Within GLLB-SC, MoSSe (space group P-6m2) is found to have a calculated direct gap Eg,dir of 1.122 eV.
Within PBEsol, β-Y2Si2O7 is found to have a volume per atom of 13 Å^3/atom. In experiments on it, the volume is 12.92 Å³/atom (280 K, diffraction).
rock-salt ScSe (space group No. 225) (uniaxial strain ε = +2.4% along [111]) was studied in PBE, where its lattice parameter a equals 5.493 Å, its D_calc equals 4.970 g/cm³, its average nearest-neighbor distance ⟨dNN⟩ equals 2.747 Å, its minimum first-shell distance around Se equals 2.747 Å, its longest Se–neighbour distance in the first coordination sphere equals 2.747 Å and its average Poisson strain equals -0.875 %. As measured, unstrained ScSe (NaCl type, Fm-3m) has a = 5.398 Å (298 K).
Within PET-MAD-S 1.6 (machine-learned potential), ordered Zr0.4Ti0.6N (space group No. 139) ((001) biaxial strain, ε = +1.5%) is found to have a strain energy per atom of 8.258 meV atom⁻¹ and an avg. in-plane stress (+ = tension) of 7.951 GPa.
A sheet of CoC2N2S2 (+1% biaxial strain in its plane) was studied in PBE, where its electron work function equals 4.5 eV.
Within r2SCAN, Co2CdO3 (space group No. 8) is found to have a total magnetic moment per atom of 1.0 μB per atom.
Within LAK, Pt4Mn (space group No. 139) is found to have an electronic DOS in a window of about ±0.2 eV centered on the Fermi energy of 0.938 states/eV per atom, a spin polarization near EF of 42.22 % and a highest spin magnetic moment among all atomic sites of 4.001 μ_B.
Ga7P6As (space group No. 160) ([0001], [1-100] shear strain component = +2.25%) was studied in PBE, where its average nearest-neighbor distance ⟨dNN⟩ equals 2.387 Å, its minimum first-shell distance around P equals 2.379 Å and its longest P–neighbour distance in the first coordination sphere equals 2.398 Å.
Within PBE+D3(BJ), CaSe2 (space group No. 139) (uniaxial strain ε = +3% along [001]) (remark: without LO-TO splitting) is found to have a top zone-centre optical mode of 249 cm^-1.
Within PBE, ordered Sn0.5Si0.5O2 (space group No. 3) (uniaxial strain ε = +1.5% along [010]) is found to have an electron effective mass of 0.52 m_e.
Within PBE, CoCuRuTa (space group No. 47) (pressurized to 7.5 GPa) is found to have a volume per atom of 13 Å^3/atom.
Within GLLB-SC, ordered Ge0.3125Si0.6875 (space group No. 6) ((001)-plane biaxial strain: +1%, cell clamped out of plane) is found to have an electron effective mass of 0.28 m_e.
AlBi3O6 (space group No. 146) ((0001) biaxial strain, ε = -3%) was studied in PBE, where its strain along the (0001) plane normal equals 4.591 %.
Sn2Cu3Au3 (space group No. 38) was studied in PET-OMat-S (machine-learned potential) (remark: without LO-TO splitting), where its top zone-centre optical mode equals 172 cm^-1.
Within revTPSS, InAg2 (space group No. 194) (pressurized to 6 GPa) is found to have a volume per atom of 17 Å^3/atom.
Within r2SCAN+rVV10, VBiC2 (space group No. 160) is found to have a volume per atom of 17 Å^3/atom.